DFT results

Sn3S2Se4 (Cm), isolated sheet, layer number N = 1 by LDA (remark: doubtful) => CBM depth below vacuum 5.30 eV
MoReS4 (Cm), sheet, 2 layers by PBE => density of states within about 0.2 eV of the Fermi energy 0.462 states/eV per atom
Ca2Mg2HfScGe4 (Amm2) by PET-OMat-S (machine-learned potential) => mean atomic volume 21.2 Å3/atom
BiSbAs2O10 (P-1) by PBE => m_e* 0.64 m_e
MgCd3O4 (Pm-3m) by PBEsol (remark: doubtful: the cell and its end members may not have kept one structure) => enthalpy of mixing ΔH_mix from the Fm-3m end members MgO and CdO 87.78 meV atom⁻¹
Fe2S3 (0001) surface (R-3c), film 4.7 angstroms in thickness by PBE (remark: doubtful) => E_vac − E_F 5.54 eV
TiCuSb (P63/mmc), (10-10) surface, 7.8 Å film by WC => E_vac − E_F 4.49 eV
TiCoNiSi6 (100) surface (I4mm), film 3.7 angstroms in thickness by PBE => surface energy 1.33 J/m²
4H-Ge (0001) surface, 6.7 Å slab, dangling bonds saturated with H by revPBE => CBM depth below vacuum 3.92 eV
4H-SiC (P63mc), Al substituting for Si (site 1 of 2), 1 in 16 by PBE => substitution energy E_sub 1.62 eV
K3As (P63/mmc), Ca_K defect (11-fold site), x_Ca = 5.56% by HSE06+D3(BJ) => theoretical maximum bandgap in the neighbourhood of the Fermi energy 0.333 eV, M_tot per cell 1 Bohr magnetons, largest local spin magnetic moment μ_spin 0.007 Bohr magnetons
Li12Cl9IBr2 (C2/m) by PBE => mean atomic volume 18.5 Å3/atom
KSnAs (P63mc), (10-10) surface, 10.7 Å film by PBEsol => E_vac − E_F 3.10 eV
Al2BN3 (100) surface (Cmc21), film 13.4 angstroms in thickness by PBEsol+D3(BJ) => E_vac − E_VBM 4.98 eV
beta-Ga2O3 (C2/m) by PBEsol => mean atomic volume 10.6 Å3/atom [experimental value: volume 10.44 Å³/atom (273 K, diffraction)]
TiW (010) surface (Cmmm), film 6.8 angstroms in thickness by PBE+rVV10L => density of states within about 0.2 eV of the Fermi energy 1.603 states/eV per atom